Calculated properties

ZrNiAuAl in No. 187, neutral Au on the Al site (Au$_\text{Al}$), 32-atom cell, chemical potentials of the pure elements by r2SCAN+SOC (remark: doubtful: it includes the strain energy of another functional's geometry) → ΔE$_f$ 1.1 eV
LaSc$_2$NO$_2$ in No. 164, neutral missing La atom (v$_\text{La}$), periodic cell with 54 atoms by r2SCAN → average displacement of first-nearest-neighbor atoms away from the defect site 0.032 angstrom, displacement d$_{max}$ of the most displaced host atom 0.042 angstrom
1T-NbTe2 in P-3m1, Ti substituting for Nb, 1 in 9 by rVV10 → DOS near E$_F$ (about ±0.4 eV) 0.649 states/eV per atom
TiNb (110) surface in No. 123, 9.7 Å thick by WC (remark: doubtful: it includes the strain energy of another functional's geometry) → surface energy per unit area 2.2 J m-2
Mg$_5$Pt$_6$Al in No. 71 by r2SCAN → lattice constant a 4.176 angstrom, unit-cell edge length b 6.980 angstrom, cell parameter along the c axis 12.52 angstrom
HfNi$_2$Si$_2$ in No. 139 by mBEEF → DOS near E$_F$ (about ±0.4 eV) 0.529 states/eV per atom
MnRuNiAl in No. 216 by SOGGA (remark: doubtful: it includes the strain energy of another functional's geometry) → E$_{form}$ -0.3 eV atom⁻¹
chalcopyrite LiGaSe$_2$ by PBEsol → volume per atom 23 A^3/atom [observed: LiGaSe2 (Pna21): volume 22.98 Å³/atom (diffraction)]